{"compound": "BiNaO6Ti2", "space_group": "Cmm2", "system": "using the NaBiSn2O6 cell parameters", "method": "BLYP", "calculated lowest direct band-gap energy E_dir [eV]": 2.164, "expt.": "unstrained Bi0.5Na0.5TiO3 (rhombohedral perovskite, R3c): band gap 3.3 eV"}